Computed values

At the LDA level, antifluorite K₂SnCl₆ ((001)-plane biaxial strain: -2%) shows a volume per atom of 25 Å3/atom. Experimentally, unstrained K2SnCl6 (Fm-3m) has a volume of 27.45 Å³/atom (diffraction).
According to r2SCAN, CaSn₃ (#221) has a volume per atom of 27 Å3/atom. Experimentally, it has a volume of 26.49 Å³/atom (diffraction).
According to PBEsol+DMFT, RhCo6Pt (P4/mmm) (-3% biaxial strain in the (100) plane) has a largest long-lived d-shell local moment in the paramagnetic state of 0.793 μB, a maximum instantaneous local moment of a d shell of 1.646 μB and a quasiparticle mass enhancement factor m*/mb of 2.156.
According to r2SCAN, YNbO₄ (#141) has a volume per atom of 15 Å3/atom. In experiments on YNbO4 (C2/c), the volume is 12.22 Å³/atom (diffraction).